First-principles data

MgBeCd4Se2Te4 in C2 (+1% uniaxial strain along [010]) was studied in PET-MAD-S 1.6 (machine-learned potential), where its mean atomic volume equals 30.3 Å³ per atom.
Within r2SCAN, HfZr3Pt2N2 in P3m1, No. 156 is found to have a mean atomic volume of 15.7 Å³ per atom.
Within PBEsol, Ti5MoCN5 in P3m1, No. 156 is found to have a density of states within about 0.4 eV of the Fermi energy of 0.419 states/eV per atom, an arithmetic mean of the Voigt and Reuss shear moduli of 183.9 GPa, a modulus of elasticity (Hill average) of 459.2 GPa, an elastic tensor component C11 of 531.9 GPa, an elastic tensor component C12 of 166.5 GPa and an elastic tensor component C13 of 209.4 GPa.
HgBeC4N4S4 in I-4, No. 82 was studied in vdW-DF3-opt1, where its formation energy from the elements equals -0.08 eV per atom.
orthorhombic LaTaO4 (-2.4% biaxial strain in the (010) plane) was studied in PBEsol (remark: without LO-TO splitting), where its top zone-centre optical mode equals 830 cm⁻¹. Experimentally, unstrained LaTaO4 (P21/c) has a highest zone-centre phonon of 832 cm⁻¹ (polycrystal, 97.5% dense, infrared reflectivity fit).
Within r²SCAN+D3(BJ), Hf6Al3CN2 in C2/m, No. 12 is found to have a mean atomic volume of 15.7 Å³ per atom.
CuBiZrS4 in Imma was studied in HSE06, where its theoretical minimum direct energy gap equals 1.178 eV and its orientationally averaged effective hole mass (harmonic average) equals 0.332 m_e.
Within OFR2, AgInSn in Cm is found to have a density of states within about 0.2 eV of the Fermi energy of 0.392 states/eV per atom and an average Fermi velocity of 10.99 10⁵ m/s.